{"formula": "rock-salt NaCl", "sg": "Fm-3m", "xc": "r2SCAN+D3(BJ)", "volume [Å³/atom]": 21, "observed": "volume = 21.99 Å³/atom (293 K, diffraction)"}
{"formula": "Ag (elemental silver)", "sg": "C2/m", "xc": "DFT-PBEsol", "volume [Å³/atom]": 17, "observed": "Ag (Fm-3m): volume = 16.87 Å³/atom (diffraction)"}
{"formula": "CdZnS2", "sg": "P3m1", "xc": "DFT-PBEsol", "volume [Å³/atom]": 22}
{"formula": "Fe2CoNi2", "sg": "Cm", "xc": "MEAM (force field)", "volume [Å³/atom]": 11}
{"formula": "TiMoS4", "sg": "P-6m2", "xc": "GFN1-xTB (tight binding)", "remark": "doubtful: it relaxed to a cell whose proportions differ from the given one's by over 8%", "volume [Å³/atom]": 18}
{"formula": "Ni2Pt2GeSi3", "sg": "Pm", "case": "1:1 superlattice", "xc": "MACE-MPA-0 (machine-learned potential)", "volume [Å³/atom]": 14}
{"formula": "NbWS3Te", "sg": "P3m1", "case": "1:1 superlattice", "xc": "rev-vdW-DF2", "volume [Å³/atom]": 20}
{"formula": "Rb2Li2SeS", "sg": "P21/m", "case": "2:2 superlattice", "xc": "DFT (r2SCAN)", "volume [Å³/atom]": 25}
{"formula": "Hf2CN", "sg": "P4/mmm", "case": "1 + 1 superlattice", "xc": "DFT-PBE", "volume [Å³/atom]": 12}
{"formula": "TaWMo4", "sg": "Cmme", "case": "2:2 superlattice", "xc": "DFT (r2SCAN)", "volume [Å³/atom]": 16}
{"formula": "YTaSiGe", "sg": "Pmc21", "case": "1 + 1 superlattice", "xc": "DFT-PBE", "volume [Å³/atom]": 19}
{"formula": "La2ScAlO6", "sg": "P4/mmm", "case": "2:2 superlattice", "xc": "DFT-PBE", "volume [Å³/atom]": 12}
{"formula": "VNbN2", "sg": "P-6m2", "xc": "AM05", "volume [Å³/atom]": 10}
{"formula": "Cd2ZnS3", "sg": "P3m1", "xc": "PET-OMAD-S (machine-learned potential)", "volume [Å³/atom]": 23}
{"formula": "ceria (cerium(IV) oxide)", "xc": "MACE-MPA-0+D3(BJ) (machine-learned potential)", "volume [Å³/atom]": 13, "observed": "volume = 13.18 Å³/atom (298 K, diffraction)"}
{"formula": "Mo (molybdenum)", "xc": "DFT (LDA)", "volume [Å³/atom]": 15, "observed": "volume = 15.59 Å³/atom (diffraction)"}
{"formula": "CsSnClBr2", "sg": "P4/mmm", "xc": "PET-OMat-S (machine-learned potential)", "volume [Å³/atom]": 39}
{"formula": "Zn2SeTe", "sg": "P3m1", "xc": "PET-OMat-S (machine-learned potential)", "volume [Å³/atom]": 27}
{"formula": "ScAlN2", "sg": "P4/mmm", "xc": "SevenNet-0 (machine-learned potential)", "volume [Å³/atom]": 10}
{"formula": "AgCu2Sn", "sg": "P3m1", "xc": "DFT-PBEsol", "volume [Å³/atom]": 16}
{"formula": "AlGaP2", "sg": "P-4m2", "case": "2:2 superlattice", "xc": "GFN1-xTB (tight binding)", "volume [Å³/atom]": 22}
{"formula": "HfZrS2SeTe", "sg": "Cm", "case": "1:1 superlattice", "xc": "r2SCAN+D3(BJ)", "volume [Å³/atom]": 25}
{"formula": "LaPt2GeSi", "sg": "P4/nmm", "xc": "DFT-PBE", "volume [Å³/atom]": 19}
{"formula": "WVO4", "sg": "Pnc2", "xc": "PET-OMat-S (machine-learned potential)", "volume [Å³/atom]": 11}
{"formula": "TaSb2 (tantalum diantimonide)", "sg": "C2/m", "xc": "WC", "volume [Å³/atom]": 23}
{"formula": "CrMo", "sg": "Cmmm", "case": "1:1 superlattice", "xc": "PET-MAD-S 1.6 (machine-learned potential)", "volume [Å³/atom]": 14}
{"formula": "InAl3P4", "sg": "Amm2", "xc": "DFT-PBEsol", "volume [Å³/atom]": 22}
{"formula": "CoPdNi", "sg": "P3m1", "xc": "EAM (force field)", "volume [Å³/atom]": 13}
{"formula": "SbTaC2", "sg": "P63mc", "xc": "r2SCAN+D3(BJ)", "volume [Å³/atom]": 18}
{"formula": "NiPd", "sg": "P-6m2", "case": "1:1 superlattice", "xc": "PET-OMat-S (machine-learned potential)", "volume [Å³/atom]": 13}
{"formula": "K2AgP", "sg": "Cmcm", "xc": "DFT (r2SCAN)", "volume [Å³/atom]": 28, "observed": "volume = 28.14 Å³/atom (diffraction)"}
{"formula": "LaScAl2O6", "sg": "P4/mmm", "case": "2 + 2 superlattice", "xc": "DFT-PBEsol", "volume [Å³/atom]": 10}